DFT results

formula & symmetry & method & remark & calculated E$_{gap}$ [eV] & measured \\
\hline
PdCl5 & P-1 & r2SCAN+rVV10 & - & 0.51 & - \\
RbPuSn2F8 & P2/m & r2SCAN+rVV10 & - & 1.27 & - \\
monoclinic TmYO$_4$H$_2$ & Pm, monoclinic & r2SCAN meta-GGA & 4f levels left out & 4.75 & - \\
LaNiSi & P-6m2 & r2SCAN meta-GGA & - & 0.00 & LaNiSi (I41md): band gap = 0 eV (a metal, no gap) \\